crystal  symmetry  case  theory  remark  calculated energy band gap [eV]  observed
PbFCl-type PbFI  -  sheet, 1L  PBEsol  -  2.25  -
B2 LuAu  #221  -  r2SCAN  -  0.00  band gap = 0 eV (CsCl type, a metal, no gap)
rock salt lead monoselenide  -  (1 1 0) surface, 13.1 Å thick  LDA  -  0.85  bulk PbSe (Fm-3m): band gap = 0.28 eV (direct)
Al5 As6 Ga1  #157  (10-10) surface, 6.1 Å thick  HSE06@PBE  -  1.55  -
IrRhPd2  C2/m  (010) surface, 5.4 Å film  LDA  -  0.00  -
wurtzite magnesium monoxide  -  (11-20) surface, 6.6 Å thick  vdW-DF-C09  -  3.16  bulk MgO (Fm-3m): band gap = 7.77 eV
N3 Nb1 Ti2  #139  (1 1 0) surface, 6.4 Å thick  PBEsol  -  0.00  -
Ge1 O4 Sn2 Zn1  #6  sheet, 1L  HSE06@PBE  -  3.29  -
gamma-YPS  -  -  HSE06@PBE  -  6.78  -
Bi3 Sb1 Se3 Te3  #8  -  PBEsol  doubtful: the gap is so narrow that the bands may be crossed or inverted  0.05  -
Nb1 S8 Ta1 V2  #71  -  PBE  -  0.00  -
rhombohedral Sb2Te3  R-3m  sheet, 2 layers  HSEsol  -  0.69  bulk Sb2Te3 (rhombohedral tetradymite-type, R-3m): band gap = 0.26 eV (4.2 K, tunnelling spectroscopy)
In2SeS  R3m  sheet, 3 layers  PBE+D3(BJ)  -  0.89  -
w-BN  P63mc  (11-20) surface, 6.4 Å film  LDA  -  3.50  bulk BN (hexagonal, P63/mmc): band gap = 6.4 eV (approximate)
Ga1 In1 S1 Se1  #156  sheet, 1L  LDA  -  1.20  -
Cd3ZnO4  C2/m  (010) surface, 4.9 Å film  PBE+D3(BJ)  doubtful: the gap is so narrow that the bands may be crossed or inverted  0.07  bulk Cd3ZnO4 (alloy, Fm-3m): optical gap = 2.8 eV
arsenopyrite iron arsenide sulfide  -  -  HSE06  doubtful  1.41  band gap = 0.78 eV
Al1 In1 Sb2  #156  -  HSE06@PBE  -  0.99  -
Al1 As2 In1  #164  (10-10) surface, 13.3 Å thick  r2SCAN+D4  -  0.00  -
beta-H2NiO2  -  sheet, 2-layer-thick film  PW91  -  1.02  H2NiO2 (P-3m1): optical gap = 3.7 eV (approximate, p-type, discharged electrode material, optical absorption)
SnAl2O4  Ama2  -  revPBE  -  3.68  -
Bi2O2Se  I4/mmm  -  HSE06@PBE  -  1.05  -
Ca2NH  P-3m1  (11-20) surface, 7.0 Å film  PBE  -  0.78  -
4H-plumbous iodide  #186  -  PBE0@PBE  -  3.62  PbI2 (P63mc): band gap = 2.54 eV (nanostructure, 6 nm, 4 K, band-edge exciton photoluminescence peak wavelength)
SnGeTe2  Cm  (010) surface, 4.3 Å film  HSE06@PBE  -  0.81  -
pyrite-type ruthenium(IV) sulfide  -  -  LDA  -  0.64  band gap = 1.4 eV (laurite, approximate value)
Ge1 S4 Sn1  #88  sheet, 3-layer-thick film  HSE06@PBE  -  2.17  -
Cl1 Mg2 P1  #156  (11-20) surface, 9.9 Å thick  PBE  -  1.50  -
Al1 N1 O4  #4  -  PBE0@PBE  -  8.31  -
In1 N4 Y3  #221  -  rev-vdW-DF2  -  0.00  -
Mo1 O6 W1  #25  -  HSE06  -  1.24  -
In1 Sb1 Se2 Te1  -  sheet  HSE06  -  1.01  -